crystal	space group	method	remark	calculated band gap Eg [eV]	measured
lutetium orthotantalate (LuTaO₄)	I4₁/amd, No. 141	HSE06 hybrid DFT	-	5.89	-
Li₂MnBN₄	I-4, No. 82	DFT (PBE)	-	0.54	-
CsBH₄S₄	P4/n, No. 85	HSE06 hybrid DFT	-	5.19	-
Li4BeO2(O2)	Cmcm	HSE06 hybrid DFT	-	5.52	-
niobium(V) oxytriiodide (NbOI₃)	C2, No. 5	HSE06 hybrid DFT	-	1.56	-
Pd₂S₃Cl	C2/m, No. 12	r²SCAN+rVV10	-	0.57	-
Mg2NiH4	P-42m	HSE06 hybrid DFT	-	0.00	Mg2NiH4 (low-temperature monoclinic, C2/c): band gap 1.68 eV (powder, resistivity and reflection)
SmCuP2	I4/mmm	r2SCAN meta-GGA	4f levels left out	0.00	-
Sr₂CdTeO₆	P2₁/c, No. 14	r2SCAN meta-GGA	-	2.55	band gap 3.8 eV (powder, diffuse reflectance)
rubidium lutetium double phosphate (Rb₃Lu(PO₄)₂)	P-3m1, No. 164	HSEsol	-	6.56	-
montroydite (HgO)	Pnma	r²SCAN+rVV10	-	1.50	band gap 2.21 eV (300 K)
epsilon-iron(III) oxyhydroxide	-	r²SCAN+rVV10	-	1.21	-
K₂NaYBi₂	P-4m2, No. 115	HSE06 hybrid DFT	-	1.52	-
Ba₂SrMoO₆	I4/m, No. 87	HSE06 hybrid DFT	-	3.69	-
Na₂SrCdSb₂	Pmc2₁, No. 26	r2SCAN meta-GGA	-	0.70	-
Sr₂RhH₅	P4/nmm, No. 129	r²SCAN+rVV10	-	0.76	-
NiPSe3	C2/m	r²SCAN+rVV10	-	1.22	optical gap 1.2 eV
sodium cyanate (NaOCN)	P3₁, No. 144	DFT (PBE)	-	4.50	-
Al(CO₃)(OH)	Cc, No. 9	HSE06 hybrid DFT	-	6.93	-
Ti₂Ta₃C₃Br	P-3m1, No. 164	r2SCAN meta-GGA	-	0.00	-
Pr₂Pd₆B	Fm-3m, No. 225	r²SCAN+rVV10	4f levels left out	0.00	-
RhAsP	P2₁/c, No. 14	r2SCAN meta-GGA	-	0.61	-
Na2TiTeO6	R3	HSE06 hybrid DFT	-	4.43	-
lutetium oxide chloride (LuOCl)	P4/nmm, No. 129	DFT (PBE)	-	4.49	-
Ir₃TeBr₇	R3m, No. 160	HSE06 hybrid DFT	-	2.03	-
cubic perovskite silver metaniobate	-	GW (G0W0 from r²SCAN)	-	2.72	AgNbO3 (perovskite): band gap 2.8 eV
Li₄OI₂	I4/mmm, No. 139	DFT (PBE)	-	4.19	-
ZnGaAsTe	Cc, No. 9	HSE06 hybrid DFT	-	1.64	-
BeSiF₆	R-3, No. 148	r²SCAN0	-	12.86	-
IrTeI	P3m1, No. 156	HSE06 hybrid DFT	-	1.11	-
SrBe₄O₅	C2, No. 5	r²SCANh	-	5.77	-
Sc₂BeC₂	I4/mmm, No. 139	r²SCAN+rVV10	-	0.00	-